Calculated properties

| compound | symmetry | case | method | remark | result | experimental value |
|---|---|---|---|---|---|---|
| ZnPb2Br5Cl | Cm | - | PBEsol+D3(BJ) | - | directional harmonic mean hole mass ⟨1/mh*⟩⁻¹ 1.030 m_e | - |
| GaAl3N4 | Amm2 | -1% biaxial strain in the (001) plane | HSEsol | - | theoretical VBM–CBM gap 4.3 eV | Al0.75Ga0.25N (alloy, wurtzite, P63mc): band gap = 5.25 eV (film, 300 K, deep-UV photoluminescence) |
| rhombohedral Cd2Mg2Te5Zn | R3m | - | HSE06 | - | theoretical VBM–CBM gap 2.0 eV | - |
| orthorhombic Hf2O8TiZr | Cmmm | - | N12 | - | theoretical min. direct gap 2.539 eV | - |
| trigonal C5Ge3Ti2 | P3m1 | - | r²SCAN | - | formation energy from the elements 0.1 eV/atom | - |
| LuO2 | P-1 | on the lattice of YO2 | PET-OMAD-S (machine-learned potential) | without LO-TO splitting | highest-frequency Γ mode without LO–TO splitting 1037 cm⁻¹ | - |
| tetragonal PdPt | I41/amd | - | PBEsol | - | resistivity–mean free path product in the basal plane 4.252 10⁻¹⁶ Ω m²; ρ0 × λ (∥ c) 4.975 10⁻¹⁶ Ω m² | - |
| cubic AuFe4Nb | F-43m | at the lattice parameters of ZrFe4Au | PBEsol | - | theoretical VBM–CBM gap 0.0 eV | - |
| tetragonal PtSrZn | P4/nmm | - | PET-MAD-S 1.6 (machine-learned potential) | without LO-TO splitting | highest-frequency Γ mode without LO–TO splitting 174 cm⁻¹ | - |
| tetragonal H4La2S2Sr | I4/mmm | - | SOGGA | - | compression modulus 68 GPa | - |
| tetragonal AuCs3I2 | I4/mmm | - | r²SCAN | - | lattice parameter a 5.417 Å; unit-cell parameter c 22.86 Å; mass per unit volume 4.205 g/cm^3; avg. NN distance rNN 3.763 Å | - |
| tetragonal MgSe5Zn4 | I-4m2 | - | RS-DDH+SOC | - | theoretical VBM–CBM gap 2.6 eV | - |